compound	space group	case	theory	remark	result	experiment
CaO6PbSn2	P4/mmm	-	SevenNet-0 (machine-learned potential)	-	elastic stiffness c44 67.51 GPa; Voigt-Reuss-Hill Poisson ratio ν_VRH 0.276; longitudinal wave speed cL in a polycrystal 6.065 km/s; aggregate shear-wave velocity VS 3.372 km/s; Debye temperature derived from elastic moduli 467.1 K	-
HfPtSi	F-43m	-	rVV10	-	elastic stiffness c44 74.23 GPa; Voigt-Reuss-Hill Poisson ratio ν_VRH 0.331; longitudinal wave speed cL in a polycrystal 4.506 km/s; aggregate shear-wave velocity VS 2.264 km/s; Debye temperature derived from elastic moduli 281.4 K	-
BInNP	P3m1	fixed GaBNP cell	MACE-MPA-0 (machine-learned potential)	-	elastic stiffness c44 11.07 GPa; Voigt-Reuss-Hill Poisson ratio ν_VRH 0.408	-
Ba2O6RuTi	Fm-3m	-	DFT-PBEsol	-	elastic stiffness c44 105.2 GPa; maximum atom-resolved spin moment 1.020 μ_B; Voigt-Reuss-Hill Poisson ratio ν_VRH 0.260; longitudinal wave speed cL in a polycrystal 6.872 km/s; aggregate shear-wave velocity VS 3.911 km/s; Debye temperature derived from elastic moduli 557.7 K	-
Cd4ZnS2Te3	R3m	-	Stillinger-Weber (force field)	-	elastic stiffness c44 23.23 GPa; Voigt-Reuss-Hill Poisson ratio ν_VRH 0.286; longitudinal wave speed cL in a polycrystal 3.852 km/s; aggregate shear-wave velocity VS 2.107 km/s; Debye temperature derived from elastic moduli 227.8 K	-
MgO6Sn2Zn	R3	-	MACE-MPA-0 (machine-learned potential)	-	elastic stiffness c44 43.11 GPa	-
HfMoN	I-4m2	-	PET-OMAD-S (machine-learned potential)	-	elastic stiffness c44 94.08 GPa; Voigt-Reuss-Hill Poisson ratio ν_VRH 0.304; longitudinal wave speed cL in a polycrystal 5.347 km/s; aggregate shear-wave velocity VS 2.837 km/s; Debye temperature derived from elastic moduli 399.8 K	-
AgCu6Pt	P-6m2	-	MACE-MPA-0 (machine-learned potential)	-	elastic stiffness c44 34.18 GPa	-
wurtzite InSb	P63mc	-	RPBE+D3	doubtful	elastic stiffness c44 15.30 GPa; Voigt-Reuss-Hill Poisson ratio ν_VRH 0.302; Vickers hardness (empirical model) 2.726 GPa; longitudinal wave speed cL in a polycrystal 3.397 km/s; aggregate shear-wave velocity VS 1.808 km/s; Debye temperature derived from elastic moduli 182.9 K	InSb (F-43m): Poisson's ratio = 0.298 (isotropic average of measured elastic constants), longitudinal speed of sound = 3.59 km/s (293 K), transverse speed of sound = 1.91 km/s (293 K); InSb (zincblende, F-43m): Knoop hardness = 223 kgf/mm² (300 K), Debye temperature = 200 K (from elastic constants)
fcc Pt	-	-	DFT-r2SCAN	-	elastic stiffness c44 63.62 GPa; Voigt-Reuss-Hill Poisson ratio ν_VRH 0.405; longitudinal wave speed cL in a polycrystal 4.042 km/s; aggregate shear-wave velocity VS 1.616 km/s; Debye temperature derived from elastic moduli 219.6 K	C44 = 76.5 GPa (fcc), Poisson's ratio = 0.38 (fcc, commercial purity), longitudinal speed of sound = 4152 m/s (polycrystal), transverse speed of sound = 1730 m/s, or 1.73 km/s (293 K), Debye temperature = 230 K (moderate-temperature value)
tetragonal SeTl	-	-	DFT (LDA)	-	elastic stiffness c44 16.55 GPa; Voigt-Reuss-Hill Poisson ratio ν_VRH 0.288; longitudinal wave speed cL in a polycrystal 2.539 km/s; aggregate shear-wave velocity VS 1.386 km/s; Debye temperature derived from elastic moduli 154.8 K	Debye temperature = 180 K (tetragonal)
CuAl3	Pm-3m	-	DFT-PBEsol	-	elastic stiffness c44 30.17 GPa; Voigt-Reuss-Hill Poisson ratio ν_VRH 0.328; longitudinal wave speed cL in a polycrystal 6.142 km/s; aggregate shear-wave velocity VS 3.108 km/s; Debye temperature derived from elastic moduli 422.4 K	-
AsGa6N5	P3m1	-	MACE-MPA-0 (machine-learned potential)	-	elastic stiffness c44 44.40 GPa	-
AuInLi4Pb2	R-3m	-	PET-OMat-S (machine-learned potential)	-	elastic stiffness c44 12.26 GPa	-
GeMoSi	P4mm	-	MACE-MPA-0 (machine-learned potential)	-	elastic stiffness c44 133.3 GPa; Voigt-Reuss-Hill Poisson ratio ν_VRH 0.202; longitudinal wave speed cL in a polycrystal 7.114 km/s; aggregate shear-wave velocity VS 4.346 km/s; Debye temperature derived from elastic moduli 585.9 K	-
AsGa3NP	P3m1	-	SevenNet-l3i5 (machine-learned potential)	-	elastic stiffness c44 29.97 GPa; Voigt-Reuss-Hill Poisson ratio ν_VRH 0.319; Vickers hardness (empirical model) 4.727 GPa; longitudinal wave speed cL in a polycrystal 4.901 km/s; aggregate shear-wave velocity VS 2.526 km/s; Debye temperature derived from elastic moduli 318.0 K	-
BaTaAsO2	P4/mmm	-	SevenNet-l3i5 (machine-learned potential)	-	elastic stiffness c44 32.65 GPa; Voigt-Reuss-Hill Poisson ratio ν_VRH 0.286; longitudinal wave speed cL in a polycrystal 5.295 km/s; aggregate shear-wave velocity VS 2.897 km/s; Debye temperature derived from elastic moduli 367.4 K	-
cinnabar-type CdTe	-	fixed HgTe cell	optB88-vdW	-	elastic stiffness c44 16.23 GPa; Voigt-Reuss-Hill Poisson ratio ν_VRH 0.284; longitudinal wave speed cL in a polycrystal 2.860 km/s; aggregate shear-wave velocity VS 1.569 km/s; Debye temperature derived from elastic moduli 162.3 K	unstrained CdTe (F-43m): Debye temperature = 158 K (from elastic constants, from measured elastic constants); unstrained CdTe (zincblende, F-43m): Poisson's ratio = 0.41, longitudinal speed of sound = 3.4 km/s (300 K), transverse speed of sound = 1.7 km/s (300 K)
BaZn2B2	I4/mmm	-	PET-OMat-S (machine-learned potential)	-	elastic stiffness c44 42.70 GPa; Voigt-Reuss-Hill Poisson ratio ν_VRH 0.220; longitudinal wave speed cL in a polycrystal 4.458 km/s; aggregate shear-wave velocity VS 2.671 km/s; Debye temperature derived from elastic moduli 339.5 K	-
Ge2Ru6Si	P-6	-	PET-OMat-S (machine-learned potential)	-	elastic stiffness c44 106.9 GPa	-
In4S2SeTe	P3m1	-	PET-OMat-S+D3(BJ) (machine-learned potential)	-	elastic stiffness c44 10.67 GPa; Voigt-Reuss-Hill Poisson ratio ν_VRH 0.277	-
Al3AsSb2	P3m1	-	SevenNet-0 (machine-learned potential)	-	elastic stiffness c44 18.51 GPa; Voigt-Reuss-Hill Poisson ratio ν_VRH 0.328; Vickers hardness (empirical model) 3.122 GPa; longitudinal wave speed cL in a polycrystal 4.513 km/s; aggregate shear-wave velocity VS 2.282 km/s; Debye temperature derived from elastic moduli 251.3 K	-
Cd3SSe2	I-4m2	-	Stillinger-Weber (force field)	-	elastic stiffness c44 38.97 GPa; Voigt-Reuss-Hill Poisson ratio ν_VRH 0.246; longitudinal wave speed cL in a polycrystal 4.312 km/s; aggregate shear-wave velocity VS 2.504 km/s; Debye temperature derived from elastic moduli 276.7 K	-
La2VAlO6	P4/mmm	-	PET-OMat-S (machine-learned potential)	-	elastic stiffness c44 83.77 GPa	-
Al2AsSb	R3m	-	PET-OMat-S (machine-learned potential)	-	elastic stiffness c44 28.70 GPa	-
LaO6RuSr2	R-3	-	DFT-PBEsol	not the ground state	elastic stiffness c44 37.48 GPa; maximum atom-resolved spin moment 1.507 μ_B; Voigt-Reuss-Hill Poisson ratio ν_VRH 0.353; longitudinal wave speed cL in a polycrystal 5.574 km/s; aggregate shear-wave velocity VS 2.658 km/s; Debye temperature derived from elastic moduli 364.9 K	-
Ca4O5Zn	I4/mmm	-	rigid-ion Morse (force field)	-	elastic stiffness c44 51.26 GPa; Voigt-Reuss-Hill Poisson ratio ν_VRH 0.265; longitudinal wave speed cL in a polycrystal 7.390 km/s; aggregate shear-wave velocity VS 4.176 km/s; Debye temperature derived from elastic moduli 589.6 K	-
Ba2H6Hg	I4/mmm	-	PET-OMAD-S (machine-learned potential)	-	elastic stiffness c44 26.05 GPa; Voigt-Reuss-Hill Poisson ratio ν_VRH 0.243; longitudinal wave speed cL in a polycrystal 3.144 km/s; aggregate shear-wave velocity VS 1.833 km/s; Debye temperature derived from elastic moduli 249.3 K	-
Cd2HgSe3	P3m1	-	Stillinger-Weber (force field)	-	elastic stiffness c44 24.11 GPa; Voigt-Reuss-Hill Poisson ratio ν_VRH 0.284; longitudinal wave speed cL in a polycrystal 3.664 km/s; aggregate shear-wave velocity VS 2.011 km/s; Debye temperature derived from elastic moduli 220.2 K	-
GeMg2O6W	R3	-	PET-OMat-S (machine-learned potential)	-	elastic stiffness c44 62.25 GPa; Voigt-Reuss-Hill Poisson ratio ν_VRH 0.324; longitudinal wave speed cL in a polycrystal 5.860 km/s; aggregate shear-wave velocity VS 2.989 km/s; Debye temperature derived from elastic moduli 440.3 K	-
GaIn2O6Sc	R3	-	SevenNet-l3i5+D3(BJ) (machine-learned potential)	-	elastic stiffness c44 65.04 GPa; Voigt-Reuss-Hill Poisson ratio ν_VRH 0.327; longitudinal wave speed cL in a polycrystal 6.515 km/s; aggregate shear-wave velocity VS 3.305 km/s; Debye temperature derived from elastic moduli 483.2 K	-
HgY	Pm-3m	on the lattice of MgY	DFT-PBE	-	elastic stiffness c44 28.65 GPa; Voigt-Reuss-Hill Poisson ratio ν_VRH 0.293; longitudinal wave speed cL in a polycrystal 3.049 km/s; aggregate shear-wave velocity VS 1.650 km/s; Debye temperature derived from elastic moduli 181.8 K	-